ordered In0.5Al0.5Sb (#156), neutral Al_In center (site 1 of 3), 36-atom simulation cell; DFT (PBEsol); mean outward shift of the defect site's first shell of neighbours -0.116 Å; largest shift of a host atom 0.135 Å
ordered GeS0.4Te0.6 (#8); DFT (PBEsol); volume 23 Å³/atom
Bi2 Se1 Te2 (#160), isolated sheet, 3L; rev-vdW-DF2; mean distance to the nearest neighbour 3.042 Å; height between the outermost atoms 27.50 Å; mean spacing of the layers 10.03 Å
GeBi2Te4, neutral Bi-on-Te antisite (6-fold site) in a sheet, under +1% of biaxial strain in its plane, 28-atom cell; DFT (PBEsol); work function 5.0 eV
α-zirconium monosilicide, Al_Si center, doped with 25% aluminum and biaxially strained by -1.6% in the (001) plane; revPBE; density of states within about 0.4 eV of the Fermi level 0.376 states/eV per atom
Fe1 Li1 S1 Se1 (11-20) surface (#156), film thickness 3.5 Å; DFT-LDA (remark: doubtful); mean distance to the nearest neighbour 2.263 Å; distance between the film's outermost nuclei 2.063 Å; shortest distance between two atoms 2.122 Å
B1 C1 Ti2 (1 0 0) surface (#11), film thickness 8.7 Å; rev-vdW-DF2; density of states within about 0.2 eV of the Fermi level 0.356 states/eV per atom
As2Se3 (arsenic(III) selenide) (#14); PET-MAD-S 1.6+D3(BJ) (machine-learned potential); volume 26 Å³/atom [measured: volume = 25.93 Å³/atom (diffraction)]